{"formula": "indium aluminum zinc oxide (InAlZnO4)", "sg": "R3m", "xc": "PBE", "volume [Å³ per atom]": 11.6}
{"formula": "gray tin (Sn)", "xc": "RPBE", "volume [Å³ per atom]": 38.0, "lab value": "volume = 34.19 Å³/atom (diffraction)"}
{"formula": "Si4Ge3C", "sg": "Pm", "xc": "GFN1-xTB (tight binding)", "volume [Å³ per atom]": 19.7}
{"formula": "CaLiAs", "sg": "P-62m", "xc": "PET-OMat-S (machine-learned potential)", "volume [Å³ per atom]": 21.1}
{"formula": "tin lead oxide (SnPb3O4)", "sg": "I4mm", "xc": "r2SCAN+rVV10", "volume [Å³ per atom]": 19.2}
{"formula": "Ruddlesden–Popper Cs2CdCl4", "xc": "PBE", "volume [Å³ per atom]": 35.2, "lab value": "volume = 33.36 Å³/atom (diffraction)"}
{"formula": "AlGa3Sb3As", "sg": "Amm2", "xc": "r2SCAN", "volume [Å³ per atom]": 27.5}
{"formula": "palladium nickel silicide (PdNiSi2)", "sg": "Pmn2_1", "xc": "PBEsol", "volume [Å³ per atom]": 13.3}
{"formula": "w-BN", "sg": "P6_3mc", "xc": "PET-OMat-S (machine-learned potential)", "volume [Å³ per atom]": 6.0, "lab value": "BN (F-43m): volume = 5.91 Å³/atom (diffraction)"}
{"formula": "vanadium tin oxide (VSnO4)", "sg": "I4_1md", "xc": "PBE", "volume [Å³ per atom]": 11.3}
{"formula": "RuPtNi2Si4", "sg": "Pm", "xc": "r2SCAN", "volume [Å³ per atom]": 13.2}
{"formula": "La4ZrSi2O12", "sg": "R-3", "xc": "r2SCAN", "volume [Å³ per atom]": 11.8}
{"formula": "yttrium scandium gallium nitride (YSc4GaN6)", "sg": "Cmmm", "xc": "r2SCAN", "volume [Å³ per atom]": 11.7}
{"formula": "η-Ta2N3", "sg": "Pnma", "xc": "MACE-MPA-0 (machine-learned potential)", "volume [Å³ per atom]": 10.0}
{"formula": "CoCu intermetallic", "sg": "C2/m", "xc": "MEAM (force field)", "volume [Å³ per atom]": 11.6}
{"formula": "BiSbS3", "sg": "R3m", "xc": "PET-OMAD-S+D3(BJ) (machine-learned potential)", "volume [Å³ per atom]": 23.2}
{"formula": "B4N3P", "sg": "R-3m", "xc": "r2SCAN+D3(BJ)", "volume [Å³ per atom]": 11.1}
{"formula": "Al5InGa2P2As6", "sg": "Pm", "xc": "GFN1-xTB (tight binding)", "volume [Å³ per atom]": 22.4}
{"formula": "rubidium sodium lithium oxide (RbNaLi2O2)", "sg": "Pmn2_1", "xc": "PBEsol", "volume [Å³ per atom]": 15.7}
{"formula": "In2AlGaP3As", "sg": "Pmm2", "xc": "MACE-MPA-0 (machine-learned potential)", "volume [Å³ per atom]": 24.3}
{"formula": "ScGa2Al3N6", "sg": "C2/m", "xc": "r2SCAN", "volume [Å³ per atom]": 9.2}
{"formula": "Co4HfZrSi4", "sg": "Cmmm", "xc": "MACE-MPA-0 (machine-learned potential)", "volume [Å³ per atom]": 13.5}
{"formula": "In3AsP2", "sg": "Cc", "xc": "r2SCAN+rVV10", "volume [Å³ per atom]": 26.3}
{"formula": "cadmium magnesium zinc oxide (Cd2MgZn3O6)", "sg": "P1", "xc": "MACE-MPA-0 (machine-learned potential)", "volume [Å³ per atom]": 13.8}